zinc aluminate spinel in Fd-3m, neutral V_Zn, pure-element reservoirs, 28-atom supercell | PBEsol | defect formation energy: 6.51 eV
Ga3AsSb2 in P3m1, (11-20) surface, 4.2 Å thick film | PBEsol | ionization potential: 4.99 eV
CsKO in F-43m, (110) surface, 11.7 Å thick film | LDA | electron affinity: 1.38 eV
Ga5Al3As8 in P3m1, neutral Ga vacancy (site 3 of 5), 48-atom cell, from the pure elements | PBEsol (remark: doubtful: it includes the strain energy of another functional's geometry) | defect formation energy: 3.62 eV
stishovite (SiO2) in P42/mnm, neutral O interstitial, 24-atom cell, Si-rich | PET-OMat-S (machine-learned potential) | defect formation energy: 9.39 eV
NaMnP in P4/nmm, (100) surface, 11.1 Å thick film | SevenNet-0 (machine-learned potential) | surface energy: 0.81 J/m²
molybdenum ditelluride (MoTe2), 2D form | LAK | electron affinity: 3.48 eV
Ti3Sb in Pm-3n, Pb substituting for Sb, 1 in 8 | PBEsol | density of states within about 0.4 eV of the Fermi level: 1.464 states/eV per atom
aluminum arsenide (AlAs) | PBEsol | static permittivity: 11.6 [measured: static permittivity 10.1 (zincblende, 298 K)]
MoReSe4 in Cm | PBE+D3(BJ) | density of states within about 0.2 eV of the Fermi level: 0.415 states/eV per atom
In2GaAlP4 in P3m1, (11-20) surface, 10.1 Å film | HSE06@PBE | ionization potential: 5.80 eV
tetragonal tungsten disilicide, (001) surface, 15.6 Å thick film | PW91 (remark: doubtful: it includes the strain energy of another functional's geometry) | surface energy: 2.43 J/m²
B2 CoAl in Pm-3m, (110) surface, 8.0 Å film | PBEsol | mean distance to the nearest neighbour: 2.420 Å | distance between the film's outermost nuclei: 6.214 Å | shortest distance between two atoms: 2.389 Å
GaAlAs2 in P3m1 | PBE+D4 | calculated band gap: 0.73 eV
CsCl-type FeCo, (110) surface, 4.0 Å thick film | PET-OMat-S (machine-learned potential) | surface energy: 2.28 J/m²
Sr6AlGaN6 in P-6, neutral H_i, pure-element reservoirs, 28-atom supercell | PBE | defect formation energy: -0.04 eV
CoPd2Ni in Pmm2, (110) surface, 8.5 Å thick film | WC | calculated band gap: 0.00 eV
AlIn3Ga2Se6, 2D form | PBE | mean distance to the nearest neighbour: 2.520 Å | height between the outermost atoms: 5.129 Å | lattice constant a: 6.809 Å | mean distance from Ga to its 4 nearest neighbours: 2.536 Å | mean distance from In to its 4 nearest neighbours: 2.681 Å
CuInSe2 in Pmn21, (100) surface, 4.1 Å film | PBE+D3 | calculated band gap: 0.57 eV [measured: bulk CuInSe2 (chalcopyrite, I-42d): band gap 1.04 eV (single crystal, 300 K, spectroscopic ellipsometry)]
wurtzite cadmium sulfide in P63mc, Au_Cd, substituted fraction x = 1/18 | PBE | net spin moment of the cell: 0.988 μB | largest spin moment on one atom: 0.235 μB
InGaN2 in P3m1, (11-20) surface, 8.4 Å film | PBEsol | ionization potential: 5.46 eV
MgZnGeO4 in C2/m | MACE-MPA-0 (machine-learned potential) | shear modulus (Hill average): 22.67 GPa | Young's modulus (Hill average): 63.61 GPa | Poisson's ratio (Hill average): 0.403
iron monoboride (FeB), (001) slab, film thickness ~8 Å | revPBE | work function: 4.61 eV
tantalum pentoxide (Ta2O5) in Cmmm, Cl_O (site 3 of 3), substituted fraction x = 1/20 | LDA | substitution energy: 3.52 eV
WMo3Te8 in Imm2, neutral Te vacancy (site 3 of 4), 24-atom cell | r2SCAN+rVV10 | mean outward shift of the defect site's first shell of neighbours: -0.074 Å | largest shift of a host atom: 0.089 Å
Al3InGa2As6 in P1 | r2SCAN | hole mass (harmonic mean over directions): 0.217 m_e
MnZnTe2 in P-3m1, (10-10) surface, 10.7 Å thick film | LDA | work function: 5.05 eV
silicon (Si), (111) surface, H-capped slab of thickness 9.5 Å | HSE06 | electron affinity: 3.42 eV
Ba2SrSn3O9 in P4/mmm, Ga_Sn (site 1 of 2), substituted fraction x = 1/6 | PBEsol | lattice constant a: 4.085 Å | lattice constant c: 12.24 Å | mean distance from the doped site to its 6 nearest neighbours: 2.001 Å | change in volume per atom: -1.472 %
ordered W0.5Mo0.5O3 in P4mm, Nb_Mo, substituted fraction x = 1/4 | WC (remark: doubtful: it includes the strain energy of another functional's geometry) | substitution energy: -0.90 eV
TiNbSi4 in Amm2, neutral Ti-on-Si antisite (site 3 of 4), 30-atom cell, from the pure elements | SevenNet-l3i5 (machine-learned potential) | defect formation energy: 0.26 eV
NbWS4, sheet | PBEsol | work function: 5.97 eV